First-principles data

| compound | symmetry | case | method | remark | result | observed |
|---|---|---|---|---|---|---|
| BaAu2Sn2 (100) surface | No. 129 | - | r²SCAN | - | surface energy γ 0.65 J/m^2 | - |
| CoPtF6 | R-3 | - | r²SCAN | - | net magnetization 0.38 μ_B/atom | - |
| phosphorus (021) surface | No. 2 | - | r2SCAN+rVV10 | - | surface energy γ 0.13 J/m^2 | - |
| Ag2CdSiTe4 | No. 121 | - | r2SCAN+rVV10 | - | crystallographic density D_x 5.81 g/cm^3; formation energy ΔE_cp relative to the most competing phases 13 meV/atom; cohesive energy 2.99 eV atom⁻¹ | - |
| double perovskite barium indium tantalate | - | - | r²SCAN | - | κ_L along the highest-κ direction at 300 K (r2SCAN, BTE) 6.63 W/m-K | - |
| Ta3Al | Pm-3n | - | G₀W₀@r2SCAN | - | G0W0 quasiparticle lifetime of electrons 2 eV above the Fermi level 5.8 fs; inelastic mean free path (IMFP) of 2 eV electrons from G₀W₀ 3.6 nm; inelastic mean free path (IMFP) of 5 eV electrons from G₀W₀ 0.6 nm; inelastic lifetime τ of 2 eV holes in the G0W0 approximation 3.7 fs; hole λ_inel (2 eV, G₀W₀) 1.0 nm | - |
| stannite-type CuZn2GaS4 | - | - | r²SCAN | - | κ_L along a at 300 K (BTE, r2SCAN) 15.87 W/m-K; κ_L along b at 300 K (r2SCAN, phonon BTE) 15.87 W/m-K; phonon thermal conductivity along the c axis at 300 K from r2SCAN Boltzmann transport calculations 16.80 W/m-K; phonon mean free path at 50% cumulative lattice thermal conductivity at 300 K (BTE, r2SCAN) 310.2 nm; κ_L (avg., isotopically pure, 300 K, r2SCAN-BTE) 16.43 W/m-K; fractional four-phonon contribution to the inverse lifetime of heat-carrying phonons at 300 K from Boltzmann transport theory at the r2SCAN level 14.6 % | - |
| NdTmTe3 | No. 62 | - | r2SCAN+rVV10 | 4f moments left out | net magnetization 0.00 μ_B/atom | - |
| BaZn2O3 | No. 71 | - | r2SCANh | - | net magnetization 0.00 μ_B/atom | - |
| MgNi4O8 | No. 166 | - | r2SCAN+U | - | lowest zone-centre optical mode frequency 182 cm^-1 | - |
| skutterudite Sn3Ir2Te3 | - | - | r2SCAN+rVV10 | - | mean atomic volume 25.7 Å³/atom | - |
| Cu2MnSiS4 | No. 31 | - | r²SCAN | - | formation energy per atom -0.71 eV atom⁻¹ | - |
| AgZn2InTe4 | No. 121 | - | r²SCAN | - | mean atomic volume 31.2 Å³/atom | - |
| BaMnGaF7 | No. 15 | - | r2SCAN+U | with a line 83% as strong at 497 cm⁻¹ | wavenumber of the strongest IR band 516 cm^-1 | - |
| Zn2SiO5 | No. 44 | - | Boltzmann equation in r2SCAN | - | r2SCAN coherence fraction κ_C/(κ_P + κ_C) at 300 K 3.79 %; ratio of κ_L in the most conductive direction to that in the least conductive at 300 K (Boltzmann transport, r²SCAN) 1.29; lattice thermal conductivity along the least conductive direction at 300 K (BTE, r2SCAN) 5.82 W/m-K; mean fractional phonon linewidth ⟨Γ/ω⟩ at T = 300 K from r²SCAN 2.3 %; lattice thermal conductivity (κ_xx + κ_yy + κ_zz)/3 at 300 K (r2SCAN, BTE) 6.83 W/m-K | - |
| MoZn7 | No. 225 | - | linear response in r2SCAN | - | electron-phonon mass enhancement parameter λ 0.28 | - |
| HfTaN | No. 129 | - | the Boltzmann equation for a metal (on r2SCAN's electron-phonon coupling, with PBEsol's spin-orbit correction) | - | r2SCAN electron mean free path at 300 K, including any spin-orbit correction 5.1 nm; phonon-limited electrical resistivity at 300 K 28.91 μΩ-cm; line resistivity at 8 nm linewidth and 300 K (square cross-section, r2SCAN with any spin-orbit coupling correction) 43.4 μΩ-cm; electron Drude lifetime τ_D at T = 300 K from r2SCAN, with spin–orbit correction if any 7.4 fs; maximum-to-minimum directional resistivity ratio from r2SCAN with any spin-orbit coupling correction 1.27; r2SCAN electron-phonon resistivity at 300 K in the lowest-resistivity direction, including any SOC correction 26.84 μΩ-cm | - |
| Cs3Nb2S11 | P21/c | - | HSE | - | calculated band gap E_g 2.39 eV | - |
| Y2Te2Se | No. 164 | - | Boltzmann equation in r2SCAN+rVV10 | - | relative coherence contribution to the lattice thermal conductivity at 300 K (BTE, r2SCAN) 2.00 %; ratio of κ_L in the most conductive direction to that in the least conductive at 300 K (Boltzmann transport, r²SCAN) 5.28; lattice thermal conductivity along the least conductive direction at 300 K (BTE, r2SCAN) 0.69 W/m-K; average relative linewidth ⟨Γ/ω⟩ at 300 K from the r2SCAN phonon Boltzmann equation 1.80 %; r²SCAN+rVV10 κ_l,avg at T = 300 K 2.67 W/m-K | - |
| Cu8Si (110) surface | No. 139 | - | r²SCAN | - | surface energy γ 1.66 J/m^2 | - |
| RbNa2NbO4 | No. 121 | - | a fit to the RPA's screening (on r2SCAN's bands) | - | screening parameter μ 1.31 Å⁻¹ | - |
| ScGaS3 | No. 36 | temperature: 900, carriers: electrons, doping: 19 | r2SCAN's bands with HSE06+D3's correction to the gap (with spin-orbit coupling) | - | calculated band-gap energy (incl. SOC) 2.56 eV | - |
| Cs2NiO2 | No. 139 | - | r2SCAN+U | - | formation energy per atom -1.26 eV atom⁻¹ | - |
| MgMnP2O7 (021) surface | No. 5 | - | r2SCAN+U | - | surface energy γ 1.00 J/m^2 | - |
| In3Te2 | No. 166 | - | r2SCAN+rVV10 | - | formation energy per atom -0.34 eV atom⁻¹ | - |
| perovskite neodymium manganite | - | - | r2SCAN+U | - | crystallographic density D_x 6.80 g/cm^3; formation energy ΔE_cp relative to the most competing phases -59 meV/atom | - |
| LaMoO3 | No. 62 | temperature: 300 | Boltzmann equation in r2SCAN+U | without scattering by spins | average κ_lat (r2SCAN+U, 300 K) 5.25 W/m-K; lattice thermal conductivity along the least conductive direction at 300 K (BTE, r2SCAN+U) 5.04 W/m-K; κ_L,max/κ_L,min at 300 K from the r²SCAN+U phonon BTE 1.08 | - |
| AlSbCl8 | No. 63 | - | HSE | - | calculated band gap E_g 2.52 eV | - |
| MnSnF6 | No. 148 | - | r²SCAN | - | mean atomic volume 14.5 Å³/atom | volume 14.93 Å³/atom (diffraction) |
| Ta8Ir (11-23) surface | No. 148 | - | r2SCAN+rVV10 | - | surface energy γ 3.00 J/m^2 | - |
| Tl3NbS4 | No. 217 | - | r²SCAN | - | mean atomic volume 28.9 Å³/atom | - |
| zinc-blende BePo | F-43m | - | G₀W₀@r2SCAN | - | onset energy of fast electron-initiated impact ionization (G0W0) 6.12 eV; one-shot GW band gap adopted for the impact-ionization rate calculation 2.69 eV; G0W0 onset of fast hole-initiated impact ionisation 12.9 eV; one-shot GW lifetime of electrons 15 eV above the bottom of the conduction band 0.56 fs | - |